DFT results

Formula, Symmetry, lab value, Theory, Result
Ag₂GeS₃, Cmc2₁, "smallest direct gap 2.13 eV (powder, UV-vis diffuse reflectance), band gap 2.04 eV (powder, UV-vis diffuse reflectance)", HSE, calculated least direct gap 1.83 eV; calculated band gap with spin-orbit coupling 1.63 eV
Ag₂InGaSe₄, I4̄, "AgGa0.5In0.5Se2 (alloy, I-42d): band gap 1.4 eV (optical transmission edge)", HSE, calculated least direct gap 1.19 eV; calculated band gap with spin-orbit coupling 1.12 eV
Rb₃Nb(O₂)₄ (rubidium tetraperoxoniobate), I4̄2m, -, HSE, calculated least direct gap 4.80 eV; calculated band gap with spin-orbit coupling 4.64 eV; density 3.82 g/cm³; energy above competing phases 93 meV/atom
Y4Zr3O12, P-1, -, HSE, calculated least direct gap 5.96 eV